Simulation summary

HSE06 run on Al25Cu5TeS39 (space group P1, triclinic) finished: calculated least direct gap = 2.75 eV, calculated band gap with spin-orbit coupling = 2.70 eV
HSE06 run on CuSiAsS (space group R3m, rhombohedral) finished: calculated least direct gap = 1.22 eV, calculated band gap with spin-orbit coupling = 1.02 eV, density = 4.28 g/cm³, energy above competing phases = -29 meV/atom
HSE06 run on SnGeTe2 (space group Pmn21) finished: calculated least direct gap = 0.63 eV, calculated band gap with spin-orbit coupling = 0.15 eV
r2SCAN run on Sn2TlKO3 (space group R3, rhombohedral) finished: calculated least direct gap = 2.26 eV
HSE06 run on Dy3CdO2B2H8Br4F (space group P3, trigonal) (remark: 4f levels left out) finished: calculated least direct gap = 4.68 eV
HSE06 run on LaBN2 (space group R-3c, rhombohedral) finished: calculated least direct gap = 3.09 eV, calculated band gap with spin-orbit coupling = 3.06 eV
HSE06 run on Cd2MgTe3 (space group Cc, monoclinic) finished: calculated least direct gap = 2.15 eV
HSE06 run on TaRbN2 (space group Pna2_1, orthorhombic) finished: calculated least direct gap = 3.41 eV [measured: TaRbN2 (Pbca): band gap = 2.5 eV (powder, diffuse reflectance)]
HSE06 run on AlGaCu2Te4 (space group I-4, tetragonal) finished: calculated least direct gap = 1.68 eV, calculated band gap with spin-orbit coupling = 1.42 eV, density = 5.51 g/cm³, energy above competing phases = 0 meV/atom [measured: AlGaCu2Te4 (alloy, I-42d): band gap = 1.45 eV (nanostructure), band gap = 1.42 eV (nanostructure)]
r2SCAN run on Zr3Mg2CaN6 (space group R3m, rhombohedral) finished: calculated least direct gap = 1.54 eV
HSE06 run on Ir7LaCs8O24 (space group R-3m, rhombohedral) finished: calculated least direct gap = 1.17 eV
HSE06 run on Cd3Na14Sb4O20 (space group P1, triclinic) finished: calculated least direct gap = 3.61 eV
HSE06 run on calcium-ferrite-type CaGa2O4 finished: calculated least direct gap = 5.18 eV
HSE06 run on tetragonal germanium disulfide (space group I-42d, tetragonal) finished: calculated least direct gap = 3.84 eV, calculated band gap with spin-orbit coupling = 3.56 eV [measured: GeS2 (phase not stated): band gap = 3.4 eV]
HSE06 run on KHC2O (space group P-1) finished: calculated least direct gap = 0.51 eV
HSE06 run on Be6Mg2Te3Se5 (space group P1, triclinic) finished: calculated least direct gap = 3.61 eV
HSE06 run on SrH2F4 (space group Fddd, orthorhombic) finished: calculated least direct gap = 9.78 eV
r2SCAN run on Ga2Sc2ZnO7 (space group P6_3mc, hexagonal) finished: calculated least direct gap = 3.04 eV
HSE06 run on VMg3S4 (space group R-3m, rhombohedral) finished: calculated least direct gap = 2.72 eV
r2SCAN run on cubic perovskite lithium barium hydride finished: calculated least direct gap = 3.18 eV
HSE06 run on AlNbK4As4 (space group I222, orthorhombic) finished: calculated least direct gap = 1.23 eV, calculated band gap with spin-orbit coupling = 1.22 eV
HSE06 run on Ba16O17 (space group I4/mmm, tetragonal) finished: calculated least direct gap = 3.31 eV
HSE06 run on Li2MgSn6B16N16Se14 (space group P3) finished: calculated least direct gap = 1.61 eV
HSE06 run on Sr14K2Ge3Te9 (space group R3, rhombohedral) finished: calculated least direct gap = 1.65 eV, calculated band gap with spin-orbit coupling = 1.55 eV
HSE06 run on Ba2(SO4)2·H2O (space group P2_1/m, monoclinic) finished: calculated least direct gap = 7.42 eV
HSE06 run on CsTeO2F (space group P2_1/c, monoclinic) finished: calculated least direct gap = 5.19 eV, calculated band gap with spin-orbit coupling = 5.09 eV
HSE06 run on TcB3O8 (space group P2_1, monoclinic) finished: calculated least direct gap = 3.92 eV
HSE06 run on TaCuS3 (space group P-1, triclinic) finished: calculated least direct gap = 1.10 eV [measured: TaCuS3 (Pnma): band gap = 1.24 eV (photoluminescence)]
r2SCANh run on Tc2NiO8 (space group P-3, trigonal) finished: calculated least direct gap = 3.84 eV, density = 3.70 g/cm³, energy above competing phases = -114 meV/atom
HSE06 run on Th2LiN3 (space group Immm, orthorhombic) finished: calculated least direct gap = 1.08 eV, calculated band gap with spin-orbit coupling = 0.08 eV
HSE06 run on SnHgCa2 (space group Fm-3m, cubic) finished: calculated least direct gap = 0.18 eV, calculated band gap with spin-orbit coupling = 0.05 eV
HSE06 run on BeCdO2 (space group I-42d, tetragonal) finished: calculated least direct gap = 3.00 eV